First-principles data

MgPbO<sub>2</sub> (P4/nmm), +0.8% axial strain in the [001] direction / DFT-PBEsol / calculated lowest direct band-gap energy E<sub>dir</sub>: 1.778 eV
ordered W<sub>0.25</sub>Mo<sub>0.75</sub>S<sub>2</sub> (Pmm2), +1% biaxial strain parallel to (010) / GFN1-xTB (tight binding) (remark: doubtful: it relaxed to a cell whose proportions differ from the given one's by over 8%) / calculated lowest direct band-gap energy E<sub>dir</sub>: 1.137 eV
anatase TiO<sub>2</sub>, -1% biaxial strain parallel to (110) / r2SCAN+rVV10 / calculated lowest direct band-gap energy E<sub>dir</sub>: 2.795 eV [lab value: unstrained TiO2 (anatase, I41/amd): smallest direct gap 3.5 eV]
BN (P6<sub>3</sub>/mmc), -1% biaxial strain parallel to (0001) / GW (G₀W₀@PBE) / calculated lowest direct band-gap energy E<sub>dir</sub>: 5.403 eV [lab value: BN (hexagonal (layered), P63/mmc): smallest direct gap 6.42 eV (film, 300 K, photocurrent excitation spectroscopy)]
SiAsCl (Ima2) / GW (G₀W₀@PBE) / calculated lowest direct band-gap energy E<sub>dir</sub>: 2.174 eV
ordered Mg<sub>0.25</sub>Cd<sub>0.25</sub>Zn<sub>0.5</sub>Te (Cm), +1.5% biaxial strain in (001), no Poisson relaxation / HSE06@PBE / calculated lowest direct band-gap energy E<sub>dir</sub>: 1.876 eV
TiSiO<sub>4</sub> (P6<sub>3</sub>mc) / DFT (LDA) / calculated lowest direct band-gap energy E<sub>dir</sub>: 4.072 eV
ordered MoS<sub>0.5</sub>Se<sub>1.5</sub> (P-6m2), -1% biaxial strain parallel to (0001) / GFN1-xTB (tight binding) (remark: doubtful: it relaxed to a cell whose proportions differ from the given one's by over 8%) / calculated lowest direct band-gap energy E<sub>dir</sub>: 0.504 eV
zinc-blende SiGe (F-43m) / PBE0@PBE / calculated lowest direct band-gap energy E<sub>dir</sub>: 3.187 eV
AlB<sub>3</sub>N<sub>4</sub> (Pm) / HSE06@PBE / calculated lowest direct band-gap energy E<sub>dir</sub>: 4.972 eV
ordered Mg<sub>0.25</sub>Zn<sub>0.75</sub>S<sub>0.5</sub>Te<sub>0.5</sub> (P3m1) / PBE0 / calculated lowest direct band-gap energy E<sub>dir</sub>: 2.108 eV
ScAlO<sub>3</sub> (R-3c) / GW (G₀W₀@PBEsol) / calculated lowest direct band-gap energy E<sub>dir</sub>: 6.423 eV
ordered AlSe<sub>0.5</sub>S<sub>0.5</sub> (P-6m2) / SCAN / calculated lowest direct band-gap energy E<sub>dir</sub>: 2.705 eV
Ge2ZrTiO6 (P4/mmm), at 4 GPa / DFT-PBEsol / calculated lowest direct band-gap energy E<sub>dir</sub>: 1.465 eV
zinc-blende GaAs (F-43m) / DFT-HSE06 / calculated lowest direct band-gap energy E<sub>dir</sub>: 1.261 eV [lab value: band gap 1.35 eV (ZnS type, 298 K)]
ordered Si<sub>0.25</sub>Ge<sub>0.75</sub> (P3m1), -0.75% biaxial strain parallel to (0001) / PBEsol0 / calculated lowest direct band-gap energy E<sub>dir</sub>: 1.774 eV
ordered W<sub>0.5</sub>Mo<sub>0.5</sub>O<sub>3</sub> (Amm2), at a pressure of 1.5 GPa / DFT-PBE / calculated lowest direct band-gap energy E<sub>dir</sub>: 1.442 eV
MgGeN2 (P3m1), +0.5% biaxial strain in the (0001) plane / HSE03 / calculated lowest direct band-gap energy E<sub>dir</sub>: 0.946 eV [lab value: MgGeN2 (Pna21): band gap 4.28 eV (film, optical transmittance)]
TiSn2S3Se3, sheet, +0.5% uniaxial strain along a shortest lattice vector / DFT-HSE06 / calculated lowest direct band-gap energy E<sub>dir</sub>: 1.339 eV
Ta2O5 (C2/m), +2% biaxial strain in the (100) plane, other dimensions held / DFT-PBE / calculated lowest direct band-gap energy E<sub>dir</sub>: 3.245 eV [lab value: unstrained Ta2O5 (Amm2): band gap 4.0 eV (powder, diffuse reflectance)]
WSeTe, 2D slab, strained -2% along both in-plane axes / PBE0@PBE / calculated lowest direct band-gap energy E<sub>dir</sub>: 3.013 eV
ZnS (P6<sub>3</sub>mc) / DFT (LDA) / calculated lowest direct band-gap energy E<sub>dir</sub>: 2.309 eV [lab value: ZnS (β, F-43m): band gap 3.6 eV (0 K)]
CsPbBr3 (Amm2), -1.2% uniaxial strain along [010] / HSE06@PBE / calculated lowest direct band-gap energy E<sub>dir</sub>: 2.278 eV
GaP (R-3m), at a pressure of 8 GPa / DFT-PBE / calculated lowest direct band-gap energy E<sub>dir</sub>: 1.349 eV [lab value: GaP (F-43m) at ambient pressure: smallest direct gap 2.74 eV (gap at the Γ point)]